{"formula": "P42/mnm GeO2(101) on Pnma SrCaSn(001)", "xc": "r2SCAN+rVV10", "W_sep [J/m²]": 1.49, "shortest distance across the interface [Å]": 2.21, "interface dipole potential [eV]": 2.75}
{"formula": "P212121 BaSiO3(001) on P41212 TeO2(100)", "xc": "r2SCAN+rVV10 with HSE06 band edges", "valence band offset Ev(film) − Ev(substrate) [eV]": -0.478, "conduction band offset Ec(film) − Ec(substrate) [eV]": 1.86}
{"formula": "tetragonal Cu2HgSiTe4(110) with a hexagonal molybdenum diselenide (0001) overlayer", "xc": "r2SCAN+rVV10", "W_sep [J/m²]": 0.225, "shortest distance across the interface [Å]": 2.45, "interface dipole potential [eV]": -0.449}
{"formula": "cubic lead titanate (100) with a rhombohedral lanthanum aluminate (01-12) overlayer", "xc": "r2SCAN+rVV10", "shortest distance across the interface [Å]": 1.77}
{"formula": "cubic strontium oxide (100)/orthorhombic lead chloride (001) interface", "xc": "r2SCAN+rVV10 with HSE06 band edges", "valence band offset Ev(film) − Ev(substrate) [eV]": 0.928, "conduction band offset Ec(film) − Ec(substrate) [eV]": 1.44}
{"formula": "Amm2 La4O4Se3(100) on Fm-3m GeTe(100)", "xc": "r2SCAN+rVV10", "W_sep [J/m²]": 0.502, "shortest distance across the interface [Å]": 2.57, "interface dipole potential [eV]": -1.23}
{"formula": "rhombohedral lithium tantalate (11-20) with a titanium dioxide (100) [P4_2/mnm] overlayer", "xc": "r2SCAN+rVV10", "W_sep [J/m²]": 2.58, "shortest distance across the interface [Å]": 1.86, "interface dipole potential [eV]": 0.334}
{"formula": "monoclinic scandium disilicate", "sg": "#14", "measured": "Sc2Si2O7 (C2/m): volume 11.47 Å³/atom (diffraction)", "xc": "r²SCAN", "V/N [A^3/atom]": 11.4}
{"formula": "dicalcium nitride–molybdenum disulfide monolayer interface", "xc": "r2SCAN+rVV10 with HSE06 band edges", "remark": "this method failed a lab check: a barrier's change between two contacts, against spectra", "φBn [eV]": 0.316, "φBp [eV]": 1.76}
{"formula": "cubic barium stannate (110) with an orthorhombic bismuth indate (010) overlayer, lattice match 2", "xc": "r2SCAN+rVV10", "W_sep [J/m²]": 2.58, "shortest distance across the interface [Å]": 2.09, "interface dipole potential [eV]": -0.0817}
{"formula": "β-Al0.5In0.25Ga1.25O3/β-Al0.5In0.5GaO3 heterojunction on a (010) β-Ga2O3 substrate", "xc": "a dielectric-dependent hybrid + spin-orbit coupling", "conduction band offset Ec(second layer) − Ec(first layer) [eV]": -0.346, "calculated Eg(first layer) [eV]": 5.17, "calculated Eg(second layer) [eV]": 4.69}
{"formula": "tetragonal copper indium sulfide (101) with a cubic argon(100) overlayer", "xc": "r2SCAN+rVV10", "W_sep [J/m²]": 0.116, "shortest distance across the interface [Å]": 3.36, "interface dipole potential [eV]": -0.276}
{"formula": "tetragonal tin dioxide (110) with a trigonal platinum diselenide (0001) overlayer, lattice match 2", "xc": "r2SCAN+rVV10 with HSE06 band edges", "remark": "this method failed a lab check: a barrier's change between two metals on one substrate", "φBn [eV]": -0.239, "φBp [eV]": 3.09}
{"formula": "tetragonal Sr4P2O(101) with a body-centered cubic tantalum(110) overlayer", "xc": "r2SCAN+rVV10 with HSE06 band edges", "remark": "this method failed a lab check: a barrier's change between two metals on one substrate", "φBn [eV]": -0.101, "φBp [eV]": 2.01}
{"formula": "orthorhombic dicalcium silicide (001) with a NaCl-type potassium iodide (100) overlayer", "xc": "r2SCAN+rVV10", "W_sep [J/m²]": 0.383, "shortest distance across the interface [Å]": 3.22, "interface dipole potential [eV]": -0.964}
{"formula": "cubic potassium magnesium fluoride (100) with an orthorhombic LaRh(010) overlayer, lattice match 2", "xc": "r2SCAN+rVV10", "shortest distance across the interface [Å]": 2.56, "interface dipole potential [eV]": 1.24}